Simulation summary

| Compound | Symmetry | Theory | Volume [A^3/atom] | observed |
|---|---|---|---|---|
| InAl3N2P2 | Pm | PET-MAD-S 1.6 (machine-learned potential) | 16.2 | - |
| BC8 carbon | - | r2SCAN | 5.6 | C (Fd-3m): volume 5.67 Å³/atom (293 K, diffraction) |
| PtNiGe2 | Pmc21 | PET-OMat-S (machine-learned potential) | 15.2 | - |
| FePt2Ni2 | R-3m | EAM (force field) | 12.8 | - |